Task: estimate the r2SCAN result for CoRhO(PO4) (space group C2/c).
Answer: volume per atom 11 Å^3/atom

Task: estimate the PBE result for orthorhombic CsTlCdBr4 (space group Ama2).
Answer: volume per atom 44 Å^3/atom

Q: What does r2SCAN give for cubic RbHgCl3 (space group Pm-3m)?
A: The volume per atom is 30 Å^3/atom.

Task: estimate the HSE06 result for rhombohedral BaHgO2 (space group R-3m).
Answer: volume per atom 24 Å^3/atom
As measured, BaHgO2 (P6322) has a volume of 20.59 Å³/atom (diffraction).